At the rev-vdW-DF2 level, WSeTe [P63mc] shows a volume of 23 Å3/atom.

According to r²SCAN, Cu5Co3 [P-6m2] has an average DOS within approximately ±0.2 eV of the Fermi level of 0.722 states/eV per atom, a spin polarization P close to the Fermi level of -60.22 % and a largest local spin magnetic moment μ_spin of 1.888 Bohr magnetons.

At the GGA-PBE level, ordered Mg0.5Zn0.5Sc2O4 [F-43m] shows a bulk modulus of 146 GPa.

According to PET-OMat-S (machine-learned potential), CeY [R-3m] has a formation enthalpy of 0.1 eV/atom.

At the WC level, Sc3Y2AlN6 [C2/m] (remark: doubtful: the gap is so narrow that the bands may be crossed or inverted) shows a computed minimum vertical band gap of 0.973 eV.

At the LDA (VWN) level, Sc2FeAl3 [R-3m] shows an average DOS within approximately ±0.2 eV of the Fermi level of 0.958 states/eV per atom, a spin polarization P close to the Fermi level of -15.86 % and a largest local spin magnetic moment μ_spin of 1.550 Bohr magnetons.

According to GGA-PBE, ordered Si0.5Sn0.5 [R-3m] (biaxially strained by -1% in the (11-20) plane) (remark: without LO-TO splitting) has a highest optical phonon frequency at Γ of 445 1/cm.

At the PET-MAD-S 1.6 (machine-learned potential) level, Cs2TiGe3O9 [P63/m] (-1.5% biaxial strain in the (0001) plane) shows a volume of 15 Å3/atom. Experiment gives unstrained Cs2TiGe3O9 (P63/m) a volume of 15.46 Å³/atom (diffraction).

At the PET-OMAD-S (machine-learned potential) level, Hf2TiNbN4 [R3m] shows a bulk modulus of 262 GPa.

According to GGA-PBE, MnFeCo3Ni3 [P4mm] has an average DOS within approximately ±0.2 eV of the Fermi level of 1.181 states/eV per atom, a spin polarization P close to the Fermi level of -0.99 % and a largest local spin magnetic moment μ_spin of 2.653 Bohr magnetons.

At the PET-OMat-S (machine-learned potential) level, ordered Mg0.5Hg0.5Te0.25Se0.75 [R3m] shows a formation enthalpy of -0.6 eV/atom.

According to GGA-PBE, ferroelectric lithium metaniobate [R3c] (under 3 GPa pressure) has an orientationally averaged effective hole mass (harmonic average) of 1.895 m_e.

According to GGA-PBE, Na2MgC2O6 [R-3] (at 7.5 GPa) has a lowest zone-center optical phonon frequency (negative if imaginary) of 125.0 1/cm, a direction-averaged optical dielectric constant of 2.532, a n_∞ (orientational average) of 1.591 and a birefringence n_∥ − n_⊥ relative to the optic axis of -0.166. In experiments on Na2MgC2O6 (eitelite, R-3) at ambient pressure, the refractive index is 1.45 (at 589 nm, along c).

According to PET-OMat-S (machine-learned potential), InAl2N3 [Cmc21] (under uniaxial strain of -1.5% in the [001] direction) has a volume of 12 Å3/atom.

According to MACE-MPA-0 (machine-learned potential), AuPb4 [Ccce] has a lowest zone-center optical phonon frequency (negative if imaginary) of 17.24 1/cm.

At the r²SCAN level, CuVOF4 [P21/c] shows a magnetization M of 0.0 μ_B/atom.

At the SCAN level, hafnium(IV) silicate (HfSiO4) [F-43m] (remark: doubtful) shows an orientationally averaged effective hole mass (harmonic average) of 1.964 m_e.

At the r²SCAN level, SnCdS2 [P4/mmm] (under uniaxial strain of +3% in the [100] direction) shows a lowest zone-center optical phonon frequency (negative if imaginary) of -37.59 1/cm.

According to PET-OMAD-S (machine-learned potential), ZrNbSi2 [Pmmm] (under 2.5 GPa pressure) has a volume of 16 Å3/atom.

At the PBE+U level, KNiZrF7 [Cmcm] shows a formation enthalpy of -3.4 eV/atom.

According to CHGNet 0.3.0 (machine-learned potential), ordered Hg0.25Zn0.75S [P-4m2] (biaxially strained by -1.2% in the (001) plane) has a volume of 22 Å3/atom.

According to SevenNet-l3i5 (machine-learned potential), NiAs-type nickel monotelluride [P63/mmc] (-1.5% biaxial strain parallel to (0001), zero out-of-plane strain) has an E_strain of 6.602 meV/atom and an average in-plane normal stress (+ tensile, − compressive) of -3.951 GPa.

At the rev-vdW-DF2 level, TaV2ReS8 [P2/m] (keeping the TaW2ReS8 lattice) shows an average DOS within approximately ±0.4 eV of the Fermi level of 0.579 states/eV per atom.

According to rev-vdW-DF2, MnNiP2S6 [C2] (biaxially strained by -1.2% in the (001) plane) has a magnetization M of 0.3 μ_B/atom.

At the GGA-PBEsol level, BiTe3 [R3m] shows a volume of 31 Å3/atom.

At the DFT-LDA level, lithium orthoarsenate (Li3AsO4) [Pmn21] (ε = +2.4% along [001], all other strain components zero) shows a computed band-gap energy of 4.0 eV.

According to PBE+U, K2Co2O3 [P21/c] has a formation enthalpy of -1.4 eV/atom.

At the PBE0 level, ordered In0.5Ga0.5As0.5Sb0.5 [Ima2] (remark: doubtful: it includes the strain energy of another functional's geometry) shows an energy relative to the Pmm2 ordering of -0.044 meV/atom.

According to GGA-PBEsol, CoAg3 [Pmmm] has a volumetric mass density of 10.45 g/cm^3, an average nearest-neighbour interatomic distance of 2.718 Å, an a-axis lattice constant of 2.746 Å, a length of lattice vector b of 3.880 Å, a c lattice constant of 5.703 Å and an average nearest-neighbor distance at the 12-coordinate Ag site of 2.790 Å.

According to revTPSS, Sb2S2Te [I4/mmm] (at 3 GPa) has a computed band-gap energy of 0.0 eV.

At the r²SCAN0 level, MgCoO2 [Pmc21] (biaxially strained by -2.25% in the (001) plane) shows a largest local spin magnetic moment μ_spin of 2.669 Bohr magnetons.

At the HSE level, carbon dioxide (CO2) [P6222] shows a computed band-gap energy of 8.3 eV.